Formula	Space group	System	experiment	Method	Remark	Result
As4Be2SiSn	#82	silicon-site palladium	-	the study of a defect (r2SCAN, along one configuration coordinate)	-	width of the defect's emission band at half its height, at 300 K 0.20 eV; defect's Huang-Rhys factor 2.6
calcite-type BInO3	-	-	-	r2SCAN+rVV10	-	density 5.54 g/cm³; cohesive energy 5.84 eV/atom
GdAg2	I4/mmm	(110) surface	-	r2SCAN	-	adsorption energy of H by r2SCAN -0.33 eV; adsorption energy of CO by r2SCAN -1.25 eV; adsorption energy of H less that of CO by r2SCAN 0.92 eV
CuIn3P2Te2	P-4m2	neutral Cu vacancy, Cu-rich	-	r2SCAN	-	defect formation energy 0.3 eV
Ni4Sn2Sr(310) surface	#140	non-spin-polarized	-	r2SCAN	-	surface energy 1.1 J/m²
CaLiSb	#216	-	-	derived from HSE06, and from the study of doping limits (r2SCAN, against HSE06's band edges)	-	span between the two doping limits -0.47 eV
C5Zr6	#12	-	-	PBEsol	-	energy of formation -0.9 eV per atom
InIrO4	#13	-	-	r2SCAN+rVV10	-	volume 12 Å³ per atom
S4Sc2Sr	#62	-	volume 21.44 Å³/atom (diffraction)	r2SCAN	-	volume 22 Å³ per atom
rhombohedral FLaO(0001) surface	-	-	-	r2SCAN	-	surface energy 0.4 J/m²
Sn2OF2	C2/m	-	-	HSE06	-	calculated least direct gap 3.28 eV; calculated band gap with spin-orbit coupling 3.11 eV
BaNiO5Y2(013) surface	#71	-	-	band alignment (HSE06, as a correction to r2SCAN+U+rVV10)	from the mean of two faces 0.6 eV apart; about 1.0 eV less on a face of like energy	barrier for electrons from InP by HSE06 at the most stable face 2.67 eV
Mg36RuIr17	P4/mmm	-	-	r2SCAN	-	net moment 0.0 μB per atom
CaGe2Pd4(201) surface	#136	-	-	r2SCAN	-	surface energy 1.2 J/m²
Bi2CaPd	#129	neutral calcium vacancy	-	r2SCAN	-	change of the net moment by a vacancy 0.00 μB
X1-La2O5Si	-	neutral oxygen vacancy	-	r2SCAN	-	change of the net moment by a vacancy 0.00 μB
PrNiIn	P-62m	(11-21) surface	-	RPBE	on the PrNi side of (11−21), next to Ni and Pr	energy of H2S's fragments side by side in RPBE -1.76 eV
Y5CS4	I4/m	-	-	r2SCAN+rVV10	-	volume 20 Å³ per atom
GdMo16O44	#148	-	-	r2SCAN	the magnetic order is undecided	net moment 0.1 μB per atom
Cs2TeO2F4	C2/m	-	-	r2SCAN+rVV10	-	energy of formation -2.3 eV per atom
Au2CaPd3(0001) surface	#191	sites: 1	-	RPA, on RPBE's structures	-	adsorption energy of CO in the RPA -1.72 eV
Hf2Pb	#139	non-spin-polarized	-	r2SCAN+rVV10	-	shear modulus 30.1 GPa; Young's modulus 82.8 GPa
As3Cd2Ge2P	#5	-	-	r2SCAN	-	binding energy of a hydrogen-like donor 2.1 meV; orbital radius of a hydrogen-like donor 219.0 Å; static permittivity that screens a point charge 16.0
Ca3O6Te	#14	-	-	HSE06+D3	-	volume 13 Å³ per atom
D022-Ga3Ti	#139	-	volume 15.67 Å³/atom (diffraction)	PBEsol	-	volume 15 Å³ per atom
InO3Sb(100) surface	#33	-	-	r2SCAN	-	surface energy 0.7 J/m²
MnSb3	Im-3	(110) surface	-	r2SCAN	-	surface energy 0.5 J/m²
La4PtTe3	#65	neutral platinum vacancy	-	r2SCAN	-	change of the net moment by a vacancy 0.00 μB
Ca3Cd8Pt4	#225	-	-	r2SCAN	-	bulk modulus 87 GPa
spinel CdS4Y2	#227	-	-	the study of doping limits (r2SCAN, against HSE06's band edges)	-	n-type doping limit below the conduction-band bottom -0.80 eV; p-type doping limit above the valence-band top 0.68 eV
ScRuAl	Cmcm	-	-	r2SCAN	-	shear modulus 56 GPa; Young's modulus 147 GPa
C4P2F12	P21/c	(011) surface	-	r2SCAN+rVV10	-	surface energy 0.1 J/m²